Simulation summary

compound & space group & system & theory & remark & result & observed \\
\hline
FePtMn2Co2Ni2 & Amm2 & (1,1) superlattice & SevenNet-0 (machine-learned potential) & - & G_VRH 55.87 GPa; VRH Young's modulus 144.1 GPa; highest phonon frequency at q = 0 for the cell used in the calculation 247.5 cm-1; Poisson's ratio (Hill) 0.290; isotropic aggregate VP 4.211 km/s; S-wave velocity of the polycrystalline material 2.291 km/s & - \\
Na2TiCrSe4 & P2/m & - & MACE-MPA-0 (machine-learned potential) & - & E_form -1.0 eV/atom & - \\
Zr2PtCo3Ge4 & P-4m2 & - & HSE06 & - & atomic volume 15 Å3/atom & - \\
YLu & P-6m2 & (3,3) superlattice & MACE-MPA-0 (machine-learned potential) & - & E_form 0.0 eV/atom & - \\
HfCo4Zn & F-43m & - & HSE03 & - & computed bandgap energy 0.0 eV & - \\
Na4SiGeO6 & Cm & (1,1) superlattice & LDA & - & bulk elastic modulus 70 GPa & - \\
sphalerite (zinc sulfide) & - & - & PET-OMat-S (machine-learned potential) & - & atomic volume 20 Å3/atom & volume = 19.84 Å³/atom (diffraction) \\
LaPrS2Cl2 & P4mm & (1,1) superlattice & WC & - & D(E) averaged from about 0.4 eV below to about 0.4 eV above EF 1.568 states/eV per atom; spin polarization near the Fermi level 99.62 %; largest local magnetic moment (spin contribution) 2.030 Bohr magnetons & - \\
YHf2N3 & P-3m1 & - & PBEsol & - & E_form -2.0 eV/atom & - \\
Zn2C3 & C2/m & - & PBEsol & - & direction-averaged hole mass mh (harmonic mean) 0.515 mₑ & - \\
Ba2H2O2BrCl & P3m1 & (1,1) superlattice & r²SCAN50 & - & computed bandgap energy 8.5 eV & - \\
Co2AlSi2 & P-3m1 & - & AM05 & - & D(E) averaged from about 0.4 eV below to about 0.4 eV above EF 0.331 states/eV per atom & - \\
Cr3Fe3N2 & P312 & (2,2) superlattice & PBEsol+DMFT & - & largest long-lived d-shell local moment in the paramagnetic state 1.163 Bohr magnetons; maximum equal-time d-shell moment 2.119 Bohr magnetons; quasiparticle mass enhancement factor m*/mb 2.251 & - \\
Sc2NAs & R-3m & - & PBEsol & - & atomic volume 15 Å3/atom & - \\
LaRh2Si2O & I4/mmm & - & PBEsol & - & E_form -1.5 eV/atom & - \\
cubic lanthanum aluminate & Pm-3m & - & GW (G₀W₀@HSE06) & doubtful: the result may have an error that comes from the set-up or the analysis & strong-absorption onset (α = 10 μm⁻¹) 6.476 eV; index of refraction at 193 nm 2.686; extinction coefficient at 193 nm 0.099 & LaAlO3 (R-3c): refractive index = 2 (single crystal, at 611 nm) \\
LaRu2AsSi & I4mm & - & r2SCAN & - & E_form -1.0 eV/atom & - \\
VMoNi4 & Pmmn & (2,2) superlattice & mBEEF & - & atomic volume 11 Å3/atom & - \\
MnCoGe & P63/mmc & - & PBEsol & - & computed bandgap energy 0.0 eV & - \\
CdHgSe2 & R-3m & - & PET-OMAD-S (machine-learned potential) & - & atomic volume 23 Å3/atom & - \\
LaGaTeSe & Pm & (4,4) superlattice & r2SCAN & - & strong-absorption onset (α = 10 μm⁻¹) 1.900 eV; reflectance at 589 nm 42.57 %; index of refraction at 589 nm 4.538; extinction coefficient at 589 nm 0.968; index of refraction at 193 nm 1.234; extinction coefficient at 193 nm 2.296 & - \\
TlAlPSb & Pmm2 & - & PET-OMat-S+D3(BJ) (machine-learned potential) & - & bulk elastic modulus 53 GPa & - \\
Pt3Rh3Mg4In2 & Pmma & (2,2) superlattice & PBEsol & - & E_form -0.6 eV/atom & - \\
WC-type ruthenium monoboride & - & - & r2SCAN & - & E_form -0.4 eV/atom & - \\
Ti2PdIrSiGe & P2_1 & (2,2) superlattice & r2SCAN & - & average distance between Ir and its 4 nearest neighbours 2.447 Å; average distance between Pd and its 4 nearest neighbours 2.455 Å & - \\
BiInP2 & R3m & - & mTASK & - & D(E) averaged from about 0.4 eV below to about 0.4 eV above EF 0.309 states/eV per atom & - \\
MnCoZn2 & P4/mmm & - & MACE-MPA-0 (machine-learned potential) & - & G_VRH 53.26 GPa; VRH Young's modulus 142.1 GPa; elastic stiffness coefficient c11 178.0 GPa; elastic stiffness coefficient c12 145.5 GPa; elastic stiffness coefficient c13 116.9 GPa; elastic stiffness coefficient c33 175.1 GPa & - \\
MgGeSb2 & I-42d & - & SG4 & - & direction-averaged hole mass mh (harmonic mean) 0.073 mₑ & - \\
ZrPdPtSiGe & C222 & 1 + 1 superlattice & r2SCAN & - & atomic volume 17 Å3/atom & - \\
HfPdNiZn & F-43m & - & HSE06 & - & D(E) averaged from about 0.4 eV below to about 0.4 eV above EF 0.466 states/eV per atom & - \\
Pd5Sn & Cmmm & - & PBEsol & - & reflectance at 589 nm 61.85 %; index of refraction at 589 nm 2.385; extinction coefficient at 589 nm 3.681; extinction coefficient at 193 nm 1.659 & - \\
Hf4Cr2ZnCd & Pmmm & (1,1) superlattice & r²SCAN+rVV10 & - & E_form 0.0 eV/atom & - \\